Ba2OBr2 (Ibam) was studied in DFT (r2SCAN), where its lowest optical phonon frequency at Γ (imaginary shown as negative) equals 57.45 cm-1.

B3P2As (P3m1) was studied in PBE0@PBE, where its computed Eg equals 2.4 eV.

PtNiAl3 (P3m1, No. 156) (+1.6% uniaxial strain along [1-100]) was studied in DFT (PBE), where its volume per atom equals 15 Å³ per atom.

WMo (Cmmm, No. 65) (-3% biaxial strain in the (100) plane) was studied in MACE-MPA-0 (machine-learned potential), where its elastic strain energy equals 57.17 meV per atom and its average of the two in-plane principal stresses (tension taken as positive) equals -19.68 GPa.

Within DFT (r2SCAN), a two-dimensional crystal of SnSSe (-1.2% uniaxial strain along a shortest lattice vector) (remark: doubtful) is found to have a CBM depth below vacuum of 5.4 eV.

Within LAK, In3GaAlP5 (Imm2, No. 44) (+1.8% shear strain between [100] and [010]) is found to have a harmonic average of the effective mass of holes over crystal directions of 0.291 m_0.

Within SCAN, c-BP is found to have a volume per atom of 12 Å³ per atom. As measured, it has a volume of 11.77 Å³/atom (diffraction).

Au (Fm-3m, No. 225) was studied in rSCAN, where its elastic stiffness coefficient c44 equals 30.51 GPa. As measured, Au (Fm-3m) has a C44 of 42 GPa (fcc).

Within rev-vdW-DF2, ScBSb2 (Pmma, No. 51) is found to have an E_form of 0.2 eV/atom.

Within LAK, K5PS4Cl2 (Amm2) is found to have an effective mass of electrons of 0.55 m_0.

Within MACE-MPA-0 (machine-learned potential), HfSnO4 (Cmmm, No. 65) (+2% uniaxial strain along [010]) is found to have an elastic strain energy of 5.376 meV per atom and an applied uniaxial stress (σ > 0 for tension) of 6.693 GPa.

Li2HgGeO4 (C2221) (+1.5% uniaxial strain along [010]) was studied in DFT (PBEsol), where its volume per atom equals 13 Å³ per atom.